First-principles data

AuSc5 (C2/m) was studied in PET-MAD-S 1.6 (machine-learned potential), where its E_f equals -0.27 eV atom⁻¹.
NiVSi (Imma) was studied in BEEF-vdW, where its E_f equals -0.51 eV atom⁻¹.
SnMg6S8 (Fm-3m) was studied in PBEsol, where its E_f equals -1.29 eV atom⁻¹.
Mo2TaTiGe2 (P4mm) was studied in r2SCAN, where its E_f equals -0.30 eV atom⁻¹.
Within HSE06, BiLaO2S (P2_1/m) is found to have an E_f of -2.08 eV atom⁻¹.
Within LDA, AgMo3 (Pm-3n) (remark: doubtful: it includes the strain energy of another functional's geometry) is found to have an E_f of 0.34 eV atom⁻¹.
Within r2SCAN, Ga3Ti4Y4Ge (I4mm) (remark: doubtful) is found to have an E_f of -0.60 eV atom⁻¹.
Within SevenNet-0 (machine-learned potential), NaNCO (R3m) is found to have an E_f of -1.02 eV atom⁻¹. Experimentally, it has a formation enthalpy of -405 kJ/mol, or -1.05 eV/atom (298.15 K, critically evaluated thermochemical data).
Within r2SCAN, CoP2O6 (P-31m) (remark: not the ground state) is found to have an E_f of -1.93 eV atom⁻¹.
Within MACE-MPA-0+D3(BJ) (machine-learned potential), Sb2S2Se (R3m) is found to have an E_f of -0.33 eV atom⁻¹.
Within PBEsol, ZrHfCN (Pmma) is found to have an E_f of -1.33 eV atom⁻¹.
Within MACE-MPA-0+D3(BJ) (machine-learned potential), ordered In0.75Al0.25As0.5Sb0.5 (P3m1) is found to have an E_f of -0.10 eV atom⁻¹.
Within PET-OMAD-S+D3(BJ) (machine-learned potential), ZrBa6Se5S3 (Fmm2) is found to have an E_f of -1.95 eV atom⁻¹.
Nb2Se (P4/nmm) was studied in HSE06+D3(BJ), where its E_f equals -0.67 eV atom⁻¹.
Al5CoTi (P4/mmm) was studied in r2SCAN, where its E_f equals -0.44 eV atom⁻¹.
BeRbAs (P-6m2) was studied in MS2, where its E_f equals -0.43 eV atom⁻¹.